Computed values

compound	symmetry	case	measured	functional	remark	result
Cs2NaMnH6	P-3m1	(11-20)-oriented surface, film thickness 9.3 Å	-	hybrid DFT (HSE06)	-	maximum atom-resolved spin moment 1.787 Bohr magnetons
Zr4N4AtI3	Fmm2	-	-	rev-vdW-DF2	-	V/N 25 Å^3/atom
C54 RuAl2	-	Ga-for-Al substitution (Ga_Al), substitution level 1/32	-	DFT-PBEsol	-	substitutional energy 0.3 eV
CsReCl6	R-3	(11-20)-oriented surface, film thickness 4.7 Å	-	DFT-PBEsol	-	magnetic moment per atom 0.2 μB/atom
Rb2H2SeO2Cl4	Cmc21	N substituting for O (3-fold site), 1 in 8	-	DFT-PBEsol	-	total magnetic moment per cell 0.993 Bohr magnetons
SrZnF4	C2/c	Ba substituting for Sr, 1 in 4	-	hybrid DFT (HSE06)	-	theoretical max. energy gap near EF 7.499 eV; theoretical occupied-unoccupied gap 7.499 eV
rutile GeO2	P42/mnm	Pt substituting for Ge, 1 in 8	-	GAM	-	substitutional energy 3.9 eV
Co8Au	I4/mmm	(001)-oriented surface, film thickness 7.1 Å	-	DFT-PBEsol	-	avg. NN distance rNN 2.353 Å; film thickness (nucleus to nucleus) 5.643 Å; minimum interatomic distance 2.305 Å
Zr2InN	R-3m	(11-20)-oriented surface, film thickness 8.1 Å	-	r2SCAN+SOC	-	work function 3.4 eV
NaTaN2	I-42d	Si-for-N substitution (Si_N), substitution level 1/16	-	SCAN+rVV10	-	total magnetic moment per cell 1 Bohr magnetons; maximum atom-resolved spin moment 0.206 Bohr magnetons
Sc2Fe3Cu	P6_3/mmc	(10-10)-oriented surface, film thickness 4.2 Å	-	r2SCAN+rVV10	-	electronic DOS in a window of about ±0.2 eV centered on the Fermi energy 0.849 states/eV per atom; spin polarisation in the vicinity of the Fermi level -44.96 %; maximum atom-resolved spin moment 2.829 Bohr magnetons
Nb2W2Ge3Si5	Pmm2	Bi substituting for Ge (site 2 of 3), 1 in 6	-	rSCAN	-	electronic DOS in a window of about ±0.4 eV centered on the Fermi energy 0.266 states/eV per atom
La3Cu4Al4	I-42m	-	-	HSE12	-	electronic DOS in a window of about ±0.4 eV centered on the Fermi energy 0.393 states/eV per atom
ZrAuGa	P6_3mc	(11-20)-oriented surface, film thickness 6.5 Å	-	DFT-PBEsol	-	work function 4.6 eV
Hf2ZrTiSe8	C2/m	sheet, 3 layers	-	HLE17	-	CBM depth below vacuum 6.6 eV
CuSnBi	F-43m	neutral Cu vacancy, 24-atom cell	-	DFT (r2SCAN)	-	average nearest-neighbor outward relaxation at the defect site -0.040 Å; maximum atomic displacement in the host lattice 0.127 Å
AgCu2PS4	Pmn21	Ti substituting for P, 1 in 4	-	DFT (r2SCAN)	-	lattice constant a 7.602 Å; lattice parameter b 6.338 Å; cell parameter along the c axis 6.243 Å; doped-site bond distance d_avg, averaged over the 4 nearest neighbours 2.271 Å; ΔV_atom/V_atom 1.835 %
ilmenite-type ZnSnO3	-	Be-for-Sn substitution (Be_Sn), substitution level 1/8	undoped ZnSnO3 (R-3): band gap = 3.7 eV (powder, optical absorption)	hybrid DFT (HSE06)	-	theoretical max. energy gap near EF 1.836 eV; theoretical occupied-unoccupied gap 1.261 eV; total magnetic moment per cell 2 Bohr magnetons; maximum atom-resolved spin moment 0.583 Bohr magnetons
YFeGe2	R-3m	neutral Ge on the Fe site (Ge_Fe), supercell size: 32 atoms, reference: pure elements	-	PET-OMat-S (machine-learned potential)	not the ground state	E_f 0.7 eV
α-GeSe	-	Mn-for-Ge substitution (Mn_Ge), substitution level 1/16	undoped GeSe (orthorhombic, Pnma): band gap = 1.16 eV	hybrid DFT (HSE06)	-	theoretical max. energy gap near EF 1.365 eV; theoretical occupied-unoccupied gap 1.365 eV; total magnetic moment per cell 5 Bohr magnetons; maximum atom-resolved spin moment 4.514 Bohr magnetons
Ni5InP	P4/mmm	neutral Ni-site vacancy (V_Ni) (12-fold site), supercell size: 28 atoms, reference: pure elements	-	DFT (r2SCAN)	-	E_f 0.5 eV
LiSrP	P6_3/mmc	(11-20)-oriented surface, film thickness 10.9 Å	-	DFT (r2SCAN)	-	theoretical minimum direct band gap 1.321 eV
Pd6ZnIn5	C2/m	(010)-oriented surface, film thickness 6.8 Å	-	DFT (LDA)	doubtful: it includes the strain energy of another functional's geometry	surface energy 1.1 J/m2
LiTl2TiCl6	R-3	(10-10)-oriented surface, film thickness 4.0 Å	-	DFT (r2SCAN)	-	ionization potential 4.7 eV
Zr6NiCl15	Im-3m	-	-	BEEF-vdW	-	electronic DOS in a window of about ±0.4 eV centered on the Fermi energy 0.378 states/eV per atom
Y3PdCu2	P4/mmm	neutral Y-site vacancy (V_Y) (next to 4 Cu and 4 Pd), supercell of 24 atoms	-	r2SCAN+SOC	-	electronic DOS in a window of about ±0.4 eV centered on the Fermi energy 0.679 states/eV per atom
Sc3RhGa2	P4/mmm	neutral Ga-site vacancy (V_Ga), supercell of 24 atoms	-	HISS	-	electronic DOS in a window of about ±0.4 eV centered on the Fermi energy 0.361 states/eV per atom
CaMgAu4In2	R-3m	(11-20) surface, 9.5 Å film	-	PET-OMat-S (machine-learned potential)	-	surface energy 0.6 J/m2
Fe5Ge	P-3m1	(11-20)-oriented surface, film thickness 4.0 Å	-	DFT (r2SCAN)	-	magnetic moment per atom 2.4 μB/atom
FeRuPd6Ni4	C2/m	-	-	SevenNet-l3i5 (machine-learned potential)	-	incompressibility 171 GPa
kotulskite (PdTe)	P63/mmc	-	-	r2SCAN+SOC	-	electronic DOS in a window of about ±0.4 eV centered on the Fermi energy 0.496 states/eV per atom
1T-NbSe2	-	-	NbSe2 (P-6m2): volume = 21.56 Å³/atom (diffraction)	GFN1-xTB (tight binding)	-	V/N 17 Å^3/atom